| crystal | symmetry | case | theory | result | expt. |
|---|---|---|---|---|---|
| HT-LCO | - | - | PBEsol | average volume per atom 7.9 Å^3/atom | volume 8.04 Å³/atom (298 K, diffraction) |
| YAlO3 | Imma | - | AM05 | CBM effective mass 0.78 m0 | - |
| TiMo | C2/m, No. 12 | - | PBEsol | average DOS within approximately ±0.2 eV of the Fermi level 1.166 states/eV per atom; average vF 3.553 10⁵ m/s | - |
| KSbS2 | R-3m, No. 166 | - | r²SCAN | average volume per atom 26.0 Å^3/atom | - |
| Sn4Ge3Si5 | Cm, No. 8 | - | PBEsol | unit cell dimension a 10.15 Å; cell parameter along the b axis 4.134 Å; c 16.04 Å; density 4.333 g/cm^3; mean nearest-neighbor separation 2.470 Å; lattice parameter β (conventional cell) 108.4 ° | - |
| rock-salt lanthanum monosulfide | - | at 3 GPa | r2SCAN+D4 | average volume per atom 24.4 Å^3/atom | LaS (Fm-3m) at ambient pressure: volume 25.08 Å³/atom (diffraction) |
| ordered Hf0.6Zr0.4N | R-3m, No. 166 | - | LDA | formation energy per atom -2.41 eV atom⁻¹ | - |
| ordered PbHf0.5Zr0.5O3 | R3m, No. 160 | at 3 GPa | HSE06@PBE | calculated energy gap 4.04 eV | - |
| rock-salt yttrium monoselenide | - | - | r²SCAN | average volume per atom 23.9 Å^3/atom | volume 23.19 Å³/atom (diffraction) |
| cubic perovskite cesium lead tribromide | - | -0.8% uniaxial strain along [111] | PBE | directionally averaged hole effective mass (harmonic mean) 0.180 m0; E_strain 0.106 meV/atom; tension-positive uniaxial stress -0.099 GPa | unstrained CsPbBr3 (Pnma): hole mass 0.26 m_e (angle-resolved photoelectron spectroscopy) |
| ordered In0.6Al0.4P | I-4m2, No. 119 | -1% biaxial strain in the (001) plane | r2SCAN+D4 | CBM effective mass 0.26 m0 | - |
| ordered In1.25Ga0.75O3 | P1, No. 1 | +1% biaxial strain in the (001) plane | PBE | longest center-to-vertex distance in the In coordination polyhedron 2.393 Å; relative change in the (001) interplanar spacing -1.084 % | - |